Calculated properties

Within revPBE, orthorhombic ZnGeO$_2$ (Cmc2$_1$) is found to have a hole effective mass m$_h$* harmonically averaged over directions of 0.715 m₀.

Within MS2, rhombohedral GeSi$_5$C$_5$Sn (R3) is found to have a theoretical energy gap of 2.0 eV.

Within LDA, cubic Ni$_4$N (-0.5% equibiaxial strain in (110)) is found to have a DOS within ~0.2 eV of E$_F$ of 1.543 states/eV per atom, a DOS spin polarization near E$_F$ of -31.82 %, a maximum local spin moment of 0.555 Bohr magnetons, an energy relative to the unstrained structure of 0.509 meV atom⁻¹ and an average in-plane stress (tensile positive) of -1.538 GPa.

NbZrN2 (P3m1) (+2.25% shear strain between [0001] and [1-100]) was studied in PBEsol, where its DOS within ~0.2 eV of E$_F$ equals 0.706 states/eV per atom, its mean magnitude of the group velocity on the Fermi surface equals 2.897 10⁵ m/s, its energy relative to the unstrained structure equals 0.809 meV atom⁻¹ and its shear stress component equals 0.876 GPa.

CsCl-type LaZn was studied in LDA (remark: without LO-TO splitting), where its highest optical phonon frequency at Γ equals 119 1/cm.

Within r²SCAN, PtCoNi2Ge2Si2 (Pm) is found to have a DOS within ~0.2 eV of E$_F$ of 0.272 states/eV per atom.

ThGa2 (I41/amd) was studied in MACE-MPA-0 (machine-learned potential) (remark: without LO-TO splitting), where its highest optical phonon frequency at Γ equals 257 1/cm.

Within PET-OMAD-S (machine-learned potential), rhombohedral In$_2$Al$_3$N$_5$ (R-3m) is found to have a cell volume per atom of 10 Å3/atom.

Within PET-OMat-S (machine-learned potential), trigonal Hg$_2$SeTe (P3m1) (remark: without LO-TO splitting) is found to have a highest optical phonon frequency at Γ of 146 1/cm.

Within LDA, rhombohedral Mn$_2$PBr (R3m) (pressure: 6 GPa) is found to have a net magnetization of 0.5 μB per atom.

Within PW91, trigonal SnSiC$_2$ (P3m1) (uniaxially strained by -3% along [0001], zero transverse strain) is found to have an average electron effective mass of 0.39 m₀.

monoclinic HfSnO$_4$ (Cm) was studied in r²SCAN, where its theoretical density equals 6.991 g cm⁻³, its average nearest-neighbor distance equals 1.989 angstrom, its cell length a equals 13.02 angstrom, its unit-cell parameter b equals 3.968 angstrom, its lattice parameter c equals 6.941 angstrom and its lattice parameter β (conventional cell) equals 106.8 degrees.

Within PBEsol, trigonal YLuO$_3$ (P3m1) is found to have a B$_0$ of 159 GPa.

Within PBE, monoclinic Cu$_2$H$_2$OS (Pm) (-0.8% equibiaxial strain in (001)) is found to have a maximum distance from Cu to its first-shell neighbors of 2.327 angstrom and a strain perpendicular to the (001) plane of 1.266 %.

Within LDA, 4H-SiC (P63mc) (started as P63mc (form 1)) is found to have a cell volume per atom of 10 Å3/atom. As measured, SiC (24-layer polytype, R3m) has a volume of 10.37 Å³/atom (diffraction).

Within LDA, rhombohedral BiSbSe$_2$Te (R3m) is found to have a c$_{33}$ of 60.21 GPa and a c$_{44}$ of 38.94 GPa.